Al2AsP in P-4m2, Ga substituting for Al, 1 in 16 by MACE-MPA-0 (machine-learned potential) => substitution energy 0.3 eV
Co, (0001) film, about 14 Å thick, with Pd for the outermost Co by DFT-PBE => computed band gap 0.0 eV
ZnCuO$_2$ in #156 by r2SCAN+D3(BJ)-ATM => density of states within about 0.4 eV of the Fermi level 0.682 states/eV per atom
ordered MgCrPBr$_{0.5}$Cl$_{0.5}$ in #35 by DFT-r2SCAN => net moment 1.0 μB/atom
Al2CS in R3m, (11-20) surface, 3.5 Å film by r2SCAN+D3(BJ) => ionization energy 5.0 eV
Bi$_2$LuO$_4$Cl in #123 by SCAN => computed widest gap near the Fermi level 1.776 eV, computed gap between filled and empty levels 1.776 eV
ordered Zr$_{0.5}$Ti$_{0.5}$Si in #26 by DFT-PBEsol => lattice constant a 3.698 Å, lattice constant b 5.136 Å, lattice constant c 6.736 Å, density 5.068 g/cm³, mean distance to the nearest neighbour 2.528 Å, shortest distance between two atoms 2.419 Å
8H-SiC in #186, B substitutional on C (BC) (site 3 of 4), 12.5% B by DFT-HSE06 => computed gap between filled and empty levels 0.000 eV
TiGeSi in #15 by DFT (LDA) => shortest distance between two atoms 2.538 Å
CuZr2 in I4/mmm, (001) surface, 5.5 Å film by DFT-r2SCAN => surface energy 2.2 J/m2
IrO$_2$, (100) film, about 11 Å thick by DFT-PBE => work function 6.1 eV
AlBN$_2$ in #156, Si substitutional on B (SiB), 1 in 9 by DFT-PBEsol => lattice constant a 2.870 Å, lattice constant c 4.711 Å, mean distance from the doped site to its nearest neighbour 1.775 Å, change in volume per atom 2.363 %
Sn$_6$As$_3$I$_2$Cl in #12, neutral I vacancy (VI), 36-atom cell by DFT-PBE => mean outward shift of the defect site's first shell of neighbours -0.150 Å, largest shift of a host atom 0.417 Å
ordered MoS$_{1.5}$Te$_{0.5}$ in #8, sheet, 2 layers by HSE06@PBE => computed smallest direct gap 1.187 eV
ordered In$_{0.5}$Ga$_{0.5}$Se in #160, Hg substitutional on Ga (HgGa), 1 in 7 by PBE+D3(BJ) => lattice constant a 3.933 Å, lattice constant c 24.00 Å, mean distance from the doped site to its 4 nearest neighbours 2.725 Å, change in volume per atom 0.514 %
AlScSi$_2$O$_7$ in #5 by RPBE => computed band gap 4.7 eV
Zr$_2$Hf$_2$C$_3$N in #166, Bi substitutional on Hf (BiHf), 1 in 8 by SevenNet-0 (machine-learned potential) => substitution energy 6.0 eV
TaBiO$_4$ (110) surface in #141, 7.9 Å film by DFT-PBEsol => electron affinity 4.4 eV
GdInN2 in R-3m, (11-20) surface, 5.2 Å film by HSE06+D3(BJ) => largest spin moment on one atom 6.880 μB
rock-salt AgCl in #225 by PET-OMat-S (machine-learned potential) => volume 22 Å³/atom; vs experiment: volume = 21.33 Å³/atom (diffraction)
HfSSe, neutral S on the Se site (SSe) in a sheet, 36-atom cell by DFT-HSE06 => electron affinity 4.9 eV
Cd2ZnS2Se in Imm2, (010) surface, 18.2 Å film by HSE06@PBE => computed band gap 2.3 eV
cubic NiAs$_2$ (001) surface, 5.8 Å film by DFT-r2SCAN (remark: doubtful: it includes the strain energy of another functional's geometry) => surface energy 0.7 J/m2
ordered Ga$_{0.5}$Al$_{0.5}$P$_{0.75}$As$_{0.25}$ (010) surface in #8, 9.8 Å film by HSE06@PBE => computed band gap 2.2 eV
scheelite-type ZrSiO$_4$ (001) surface, 10.6 Å film by DFT (LDA) => computed band gap 3.9 eV; vs experiment: bulk ZrSiO4 (I41/amd): band gap = 7.1 eV (estimate from synchrotron-excited luminescence spectra)
Rb2BiAsO6 in Fm-3m by revPBE => volume 15 Å³/atom
HfSiO$_4$ (110) surface in #141, 11.7 Å film by PBE0@PBE => electron affinity 2.5 eV
Ni$_4$CoGd in #65 by PET-OMat-S (machine-learned potential) => shear modulus (Hill average) 66.15 GPa, Young's modulus (Hill average) 171.4 GPa, highest zone-centre vibration of the computed cell 300.0 cm⁻¹, energy of mixing from GdCo5 and GdNi5 in the P6/mmm structure 11.95 meV/atom, Poisson's ratio (Hill average) 0.295, longitudinal speed of sound in a polycrystal 5.002 km/s
Si$_4$C$_3$Ge in #215, B substitutional on C (BC), 1 in 12 by PET-MAD-S 1.6 (machine-learned potential) => substitution energy 0.0 eV
Al$_4$CuRu in #97, neutral Al vacancy (VAl), 24-atom cell by DFT-PBEsol => density of states within about 0.4 eV of the Fermi level 0.468 states/eV per atom
MgCNi$_3$ in #166, N substitutional on C (NC), 1 in 7 by DFT-PBE => lattice constant a 5.398 Å, lattice constant c 6.619 Å, mean distance from the doped site to its 6 nearest neighbours 1.912 Å, change in volume per atom -0.012 %
Ag$_2$Mg$_3$Li$_3$ in #38 by DFT-PBEsol => density of states within about 0.4 eV of the Fermi level 0.347 states/eV per atom